DFT results

Crystal	Symmetry	Case	Functional	Remark	Result	measured
L10 VRh	-	-	SCAN+rVV10	-	formation energy -0.47 eV per atom	-
Ti4GeC2P	P-6m2	-	DFT (r2SCAN)	-	calculated band gap 0.00 eV	-
Sc3B	R-3m	-	DFT (PBEsol)	-	formation energy 0.05 eV per atom	-
Fe3Pd2Pt2Ni	P4/nmm	2 + 2 superlattice	DFT (r2SCAN)	-	formation energy -0.22 eV per atom	-
ZnCN2	R-3m	-	BEEF-vdW	-	volume 11.2 Å³ per atom	ZnCN2 (I-42d): volume 13.16 Å³/atom (293 K, diffraction)
ScCoB2	Amm2	-	DFT (PBEsol)	-	bulk modulus 147 GPa	-
CsRhS2	R-3m	-	PET-OMat-S (machine-learned potential)	-	volume 22.8 Å³ per atom	-
Nb6InSn	Pm-3	1:1 superlattice	DFT (PBEsol)	doubtful: the average over energy may be far from the value at the Fermi level itself, and can even change the other way	density of states within about 0.4 eV of the Fermi level 1.238 states/eV per atom	-
La4PTeSe2	P2/m	-	DFT (r2SCAN)	-	density of states within about 0.4 eV of the Fermi level 0.467 states/eV per atom	-
BaCuSb	P63/mmc	-	PBEsol+D3(BJ)	-	calculated band gap 0.00 eV	-
PbSeS	P21212	2 + 2 superlattice	DFT (PBEsol)	-	onset of strong absorption (10 per μm) 0.945 eV; reflectance at 589 nm 34.93 %; refractive index at 589 nm 3.449; extinction coefficient at 589 nm 1.186; refractive index at 193 nm 1.352; extinction coefficient at 193 nm 1.913	-
Ti2GaGe	P63/mmc	-	MS2	-	density of states within about 0.4 eV of the Fermi level 0.595 states/eV per atom	-
WC2	R-3m	-	r²SCAN+SOC	-	density of states within about 0.4 eV of the Fermi level 0.281 states/eV per atom	-
Ag6InSn	Cmme	2:2 superlattice	DFT (r2SCAN)	-	density 9.812 g/cm³; mean distance to the nearest neighbour 2.960 Å; lattice constant a 5.973 Å; lattice constant b 8.366 Å; lattice constant c 11.93 Å; mean distance from In to its 12 nearest neighbours 2.967 Å	-
Cs2AuCuTeSe	C2/m	2:2 superlattice	hybrid DFT (HSE06)	-	calculated band gap 2.45 eV	-
LaPdGa2Ge	Imm2	-	v2-sregTM	-	calculated band gap 0.00 eV	-
Ti2W4MnCo	P21/m	2 + 2 superlattice	PBEsol+DMFT	-	largest lasting moment of a d shell in the paramagnet 0.541 μB; largest instantaneous moment of a d shell 1.908 μB; mass enhancement of the quasiparticles 1.404	-
RbO	Cmce	-	mBEEF	-	formation energy -1.21 eV per atom	Rb2O2 (Immm): formation enthalpy -472 kJ/mol, or -1.223 eV/atom (298 K)
Ru3Co2Ni	P3m1	-	MS0	-	density of states within about 0.4 eV of the Fermi level 0.774 states/eV per atom; spin polarisation near the Fermi level -23.01 %; largest spin moment on one atom 2.001 μB	-
MnCuCo4Sn2	P4/mmm	1:1 superlattice	vdW-DF2	doubtful: it relaxed to a cell whose proportions differ from the given one's by over 8%	magnetic moment 0.76 μB per atom	-
Ti3MoCu2	P4/mmm	-	DFT (PBEsol)	-	lattice constant a 3.142 Å; lattice constant c 8.795 Å; density 7.014 g/cm³; mean distance to the nearest neighbour 2.639 Å; mean distance from Mo to its 14 nearest neighbours 2.841 Å	-
Ca2MoWO8	P2/c	2:2 superlattice	SCAN	doubtful: it includes the strain energy of another functional's geometry	formation energy -2.84 eV per atom	-
MoWPt4	Pmmn	2 + 2 superlattice	DFT (r2SCAN)	-	volume 15.2 Å³ per atom	-
HfIn3	I4/mmm	-	AM05	-	density of states within about 0.4 eV of the Fermi level 0.328 states/eV per atom	-